First-principles data

- AgBiPI (space group R3m): PBE+D3(BJ) (remark: without LO-TO splitting) top optical phonon 249 cm⁻¹
- orthorhombic Ga2AlAs3 (space group Imm2, No. 44), (001) in-plane biaxial strain of -0.8%: GFN1-xTB (tight binding) (remark: without LO-TO splitting) top optical phonon 331 cm⁻¹
- InGaPSb (space group P3m1), -1.2% biaxial strain in the (0001) plane: PET-OMat-S (machine-learned potential) (remark: without LO-TO splitting) top optical phonon 314 cm⁻¹
- tetragonal Fe2PtNi2 (space group I4mm, No. 107): PET-OMat-S (machine-learned potential) (remark: without LO-TO splitting) top optical phonon 270 cm⁻¹
- trigonal GaAlSb2 (space group P3m1, No. 156): PBEsol (remark: without LO-TO splitting) top optical phonon 316 cm⁻¹
- monoclinic Co2Ni2GeSi3 (space group Pm, No. 6): GFN1-xTB (tight binding) (remark: without LO-TO splitting) top optical phonon 376 cm⁻¹
- trigonal InGaAlSb3 (space group P3m1, No. 156): r²SCAN+D3(BJ) (remark: without LO-TO splitting) top optical phonon 324 cm⁻¹
- monoclinic yttrium niobate (space group P21/c, No. 14): PET-OMat-S (machine-learned potential) (remark: without LO-TO splitting) top optical phonon 782 cm⁻¹ [expt.: YNbO4 (M fergusonite (monoclinic), C2/c): highest zone-centre phonon = 832 cm⁻¹ (Raman-active modes only, Raman spectroscopy)]
- 2H-tungsten disulfide (space group P63/mmc, No. 194), uniaxially strained by -2.25% along [11-20]: SevenNet-l3i5+D3(BJ) (machine-learned potential) (remark: without LO-TO splitting) top optical phonon 442 cm⁻¹ [expt.: unstrained WS2 (P63/mmc): highest zone-centre phonon = 438.3 cm⁻¹ (powder, 300 K, infrared reflectance)]
- orthorhombic Pb2HfTiO6 (space group Amm2, No. 38): PBE (remark: without LO-TO splitting) top optical phonon 772 cm⁻¹
- HfMoN2 (space group P-6m2): PET-MAD-S 1.6 (machine-learned potential) (remark: without LO-TO splitting) top optical phonon 651 cm⁻¹
- B1 silver(I) fluoride: PBEsol (remark: without LO-TO splitting) top optical phonon 194 cm⁻¹ [expt.: zone-centre TO phonon = 5.1 THz (NaCl structure)]
- hexagonal titanium orthosilicate (space group P-6m2, No. 187): rigid-ion Morse (force field) (remark: without LO-TO splitting) top optical phonon 1066 cm⁻¹
- thorium brannerite (ThTi2O6), under uniaxial strain of +3% in the [001] direction, other dimensions fixed: r2SCAN (remark: without LO-TO splitting) top optical phonon 730 cm⁻¹ [expt.: unstrained ThTi2O6 (brannerite (monoclinic), C2/m): highest zone-centre phonon = 765 cm⁻¹ (ceramic, Raman spectroscopy)]
- orthorhombic Fe2Pt3Ni3 (space group Pmmm, No. 47): EAM (force field) (remark: without LO-TO splitting) top optical phonon 267 cm⁻¹
- trigonal Rb4Au6S5 (space group P31m, No. 157): PET-OMat-S (machine-learned potential) (remark: without LO-TO splitting) top optical phonon 342 cm⁻¹
- CuAu-ordered InGaP2 (space group P-4m2): PBE (remark: without LO-TO splitting) top optical phonon 326 cm⁻¹ [expt.: InGaP2 (alloy, F-43m): highest zone-centre phonon = 372 cm⁻¹ (infrared transmission)]
- Mg2ZnS3 (space group P-3m1): SevenNet-0 (machine-learned potential) (remark: without LO-TO splitting) top optical phonon 315 cm⁻¹
- indium monoselenide, 2D sheet: PBEsol (remark: without LO-TO splitting) top optical phonon 230 cm⁻¹
- rhombohedral Mg6CuS7 (space group R-3m, No. 166): MACE-MPA-0 (machine-learned potential) (remark: without LO-TO splitting) top optical phonon 393 cm⁻¹
- cubic CoAl3 (space group Pm-3m, No. 221): MEAM (force field) (remark: without LO-TO splitting) top optical phonon 400 cm⁻¹
- Nb2C (space group P-3m1), +2.4% biaxial strain in the (0001) plane: PBE (remark: without LO-TO splitting) top optical phonon 573 cm⁻¹
- trigonal W2Ta (space group P-3m1, No. 164), fixed W2Mo cell: PET-OMat-S (machine-learned potential) (remark: without LO-TO splitting) top optical phonon 199 cm⁻¹
- rhombohedral HgZnSTe (space group R3m, No. 160): MACE-MPA-0 (machine-learned potential) (remark: without LO-TO splitting) top optical phonon 222 cm⁻¹